Li2Zn2AsP (P-4m2)
functional: LDA
remark: doubtful
average electronic part of the relative permittivity: 11.02
isotropically averaged refractive index n(λ → ∞): 3.319

AlGaF6 (R-3)
functional: PBE
average electronic part of the relative permittivity: 2.101
isotropically averaged refractive index n(λ → ∞): 1.450
Δn (ne − no): 0.003

LiH2OBr (Cmcm)
functional: PBEsol
average electronic part of the relative permittivity: 3.060
isotropically averaged refractive index n(λ → ∞): 1.749

Na2AlInSi4O12 (C2)
functional: PBE
average electronic part of the relative permittivity: 2.955
isotropically averaged refractive index n(λ → ∞): 1.719

Ge3Si3N8 (R-3m)
functional: PBE+D3(BJ)
average electronic part of the relative permittivity: 5.929

CsCl-type KCl
functional: PBEsol
average electronic part of the relative permittivity: 2.696
isotropically averaged refractive index n(λ → ∞): 1.642
Δn (ne − no): 0.000
expt.: KCl (Fm-3m): refractive index = 1.49 (at 1064 nm); KCl (rocksalt, Fm-3m): electronic permittivity = 2.17 (long-wavelength electronic)

Lu2SO2 (Ima2)
functional: r2SCAN
average electronic part of the relative permittivity: 4.866
isotropically averaged refractive index n(λ → ∞): 2.206

Ca4Te3Se (Pm-3m)
functional: PBEsol
average electronic part of the relative permittivity: 6.646
isotropically averaged refractive index n(λ → ∞): 2.578
Δn (ne − no): 0.000

Cu3VSe3S (R3m)
functional: PBE
remark: doubtful
average electronic part of the relative permittivity: 7.917
isotropically averaged refractive index n(λ → ∞): 2.814

AgTaO3 (R-3c)
functional: PBEsol
average electronic part of the relative permittivity: 7.007
isotropically averaged refractive index n(λ → ∞): 2.647

w-BN
functional: PBEsol
average electronic part of the relative permittivity: 4.644
isotropically averaged refractive index n(λ → ∞): 2.155
Δn (ne − no): 0.037
expt.: BN (cubic, F-43m): electronic permittivity = 4.5 (300 K); BN (hexagonal layered (hBN), P63/mmc): size of the birefringence = 0.9 (single crystal, at 250 nm, optically negative, imaging spectroscopic ellipsometry); BN (zincblende, F-43m): refractive index = 2.117 (visible range)

CdMg3SeS3 (Pmm2)
functional: PBEsol
average electronic part of the relative permittivity: 4.774
isotropically averaged refractive index n(λ → ∞): 2.185

HfGeO4 (F222)
functional: PBE
average electronic part of the relative permittivity: 4.243
isotropically averaged refractive index n(λ → ∞): 2.060

α-CaF2
functional: PBE
average electronic part of the relative permittivity: 2.254
isotropically averaged refractive index n(λ → ∞): 1.501
Δn (ne − no): 0.000
expt.: electronic permittivity = 2.044 (fluorite, 200 K), refractive index = 1.434 (fluorspar, at 589 nm); CaF2 (Fm-3m): size of the birefringence = 0.0025 (evaporated film, from columnar microstructure, optic axis normal to film)

MgAlInS4 (Imma)
functional: PBE
average electronic part of the relative permittivity: 5.986

Sn3Ge3N8 (P-6)
functional: PBE
remark: doubtful
average electronic part of the relative permittivity: 6.581

YLuO3 (R3c)
functional: PBE
average electronic part of the relative permittivity: 4.086
isotropically averaged refractive index n(λ → ∞): 2.021
Δn (ne − no): -0.057

Li3PSe4 (I-42m)
functional: LDA
average electronic part of the relative permittivity: 5.582
isotropically averaged refractive index n(λ → ∞): 2.363

Be2TeSe (P-4m2)
functional: PBEsol
average electronic part of the relative permittivity: 6.962
isotropically averaged refractive index n(λ → ∞): 2.639

Na4Br3F (Pm-3m)
functional: PBE
average electronic part of the relative permittivity: 2.585
isotropically averaged refractive index n(λ → ∞): 1.608
Δn (ne − no): 0.000

AlBN2 (P-4m2)
functional: PBEsol+D3(BJ)
average electronic part of the relative permittivity: 4.877

Na3SbSe2S2 (Fmm2)
functional: AM05
average electronic part of the relative permittivity: 5.193
isotropically averaged refractive index n(λ → ∞): 2.279

CsRbMg2Cl6 (P-6m2)
functional: PBE
average electronic part of the relative permittivity: 2.598

Ag2BrCl (P-4m2)
functional: PBE
remark: doubtful
average electronic part of the relative permittivity: 4.219
isotropically averaged refractive index n(λ → ∞): 2.054